{"formula": "Ca2Mg2AsS2Cl", "sg": "Imm2", "xc": "HSE03", "computed minimum direct energy gap [eV]": 2.599, "hole effective mass (harmonic mean over directions) [m_0]": 0.582}
{"formula": "scandium bismuth oxide ScBiO3", "sg": "R-3, rhombohedral", "xc": "GW (G0W0 from r2SCAN)", "computed minimum direct energy gap [eV]": 3.345}
{"formula": "HI2La", "sg": "P63/mmc, hexagonal", "xc": "optB88-vdW", "computed minimum direct energy gap [eV]": 2.798}
{"formula": "irarsite (AsIrS)", "sg": "P213, cubic", "xc": "HSE", "computed minimum direct energy gap [eV]": 2.907}
{"formula": "scandium silver sulfide ScAgS2", "sg": "P3m1, trigonal", "xc": "TASK", "computed minimum direct energy gap [eV]": 2.856}
{"formula": "SnO2", "sg": "C2/m", "measured": "SnO2 (P42/mnm): band gap = 3.5 eV (n-type electrode)", "xc": "DFT-LDA", "computed minimum direct energy gap [eV]": 1.526}
{"formula": "scandium indium sulfide ScInS3", "sg": "P21/m, monoclinic", "case": "+0.75% strain applied along the [010] axis", "xc": "DD-RSH-CAM", "computed minimum direct energy gap [eV]": 3.445}
{"formula": "LaO6PbSb", "sg": "P312, trigonal", "case": "at a pressure of 20 GPa", "xc": "DD-r2SCANH", "computed minimum direct energy gap [eV]": 5.326}
{"formula": "Al4As3BSb2", "sg": "Cm, monoclinic", "xc": "GW (G0W0 from HSE06)", "computed minimum direct energy gap [eV]": 1.608}
{"formula": "Se2Te", "sg": "R-3m, rhombohedral", "xc": "HSE06+D3(BJ)", "computed minimum direct energy gap [eV]": 0.408}
{"formula": "Br4CsGeRb", "sg": "I4mm, tetragonal", "case": "-1% equibiaxial strain in (110)", "xc": "evGW0@r2SCAN", "computed minimum direct energy gap [eV]": 2.386}
{"formula": "CsKLi2S2", "sg": "P4mm", "case": "on the lattice of CsKLi2Se2", "xc": "TASK", "computed minimum direct energy gap [eV]": 5.077}
{"formula": "PbSn4SeTe4", "sg": "I4mm", "xc": "HSE", "computed minimum direct energy gap [eV]": 0.407}
{"formula": "potassium rubidium silver oxide KRbAg2O4", "sg": "Amm2, orthorhombic", "xc": "HSE", "computed minimum direct energy gap [eV]": 2.960}
{"formula": "barium silver telluride BaAg2Te2", "sg": "I4/mmm, tetragonal", "xc": "HSE", "computed minimum direct energy gap [eV]": 1.470}
{"formula": "InAlMo2O8", "sg": "P-3m1", "case": "+1% biaxial strain in the (0001) plane, other dimensions held", "xc": "DD-r2SCANH", "computed minimum direct energy gap [eV]": 5.356}
{"formula": "orthorhombic Ba2In2O5", "case": "+2% equibiaxial strain in (001)", "measured": "Ba2In2O5 (Ima2): optical gap = 2.94 eV (at an unstated temperature, by diffuse reflectance spectroscopy, on a polycrystal)", "xc": "HSE", "computed minimum direct energy gap [eV]": 2.057}
{"formula": "cadmium mercury zinc selenide CdHgZn2Se4", "sg": "R3m, rhombohedral", "xc": "rSCAN", "computed minimum direct energy gap [eV]": 0.486}
{"formula": "CMgN2", "sg": "R-3m, rhombohedral", "case": "+2% equibiaxial strain in (0001)", "xc": "HSE", "computed minimum direct energy gap [eV]": 5.652}
{"formula": "cesium gold magnesium telluride CsAuMgTe2", "sg": "Cmme, orthorhombic", "case": "+1.5% equibiaxial strain in (010)", "xc": "HSE", "computed minimum direct energy gap [eV]": 3.275, "strain energy per atom [meV per atom]": 1.292, "avg. in-plane stress (+ = tension) [GPa]": 0.361}
{"formula": "rubidium tin arsenide RbSnAs", "sg": "R3m, rhombohedral", "xc": "HSE12", "computed minimum direct energy gap [eV]": 1.137, "hole effective mass (harmonic mean over directions) [m_0]": 0.300}
{"formula": "As3Cs2K2Mg4Sb", "sg": "I4mm, tetragonal", "case": "ε_biax = +1.5% in the (001) plane, all other strains zero", "xc": "DD-r2SCANH", "computed minimum direct energy gap [eV]": 2.108}
{"formula": "intermetallic MgZrIrIn", "sg": "F-43m, cubic", "case": "+3% equibiaxial strain in (001)", "xc": "DFT-LDA", "computed minimum direct energy gap [eV]": 1.322}
{"formula": "calcium zirconium nitride CaZrN2", "sg": "R-3m, rhombohedral", "case": "ε_biax = +1% in the (0001) plane, all other strains zero", "xc": "HSE", "computed minimum direct energy gap [eV]": 2.191}
{"formula": "Cd4SSe4Zn", "sg": "Imm2, orthorhombic", "xc": "GW (G0W0 from r2SCAN)", "computed minimum direct energy gap [eV]": 1.635}
{"formula": "Ge2O8SiSn", "sg": "P-4, tetragonal", "xc": "HSE", "computed minimum direct energy gap [eV]": 5.254}
{"formula": "AlBP2", "sg": "Pmn21, orthorhombic", "case": "+0.8% strain applied along the [001] axis", "xc": "evGW0@r2SCAN", "computed minimum direct energy gap [eV]": 1.562}
{"formula": "barium zirconium lead oxide BaZrPb2O6", "sg": "P4mm, tetragonal", "xc": "PBEsol0", "computed minimum direct energy gap [eV]": 3.699}
{"formula": "YNbO4", "sg": "Cmc21", "case": "on the lattice of LaNbO4", "measured": "unstrained YNbO4 (C2/c): optical gap = 4.4 eV (luminescence excitation spectrum)", "xc": "r2SCAN+rVV10", "computed minimum direct energy gap [eV]": 3.572}
{"formula": "Bi2Mg4NaSb", "sg": "P4/mmm, tetragonal", "xc": "HISS", "computed minimum direct energy gap [eV]": 1.037}
{"formula": "K2SCl4IBr", "sg": "I4", "xc": "HSE", "computed minimum direct energy gap [eV]": 2.574}
{"formula": "mercury lead zinc telluride HgPb2ZnTe4", "sg": "C2/m, monoclinic", "xc": "HSE", "remark": "doubtful", "computed minimum direct energy gap [eV]": 0.928}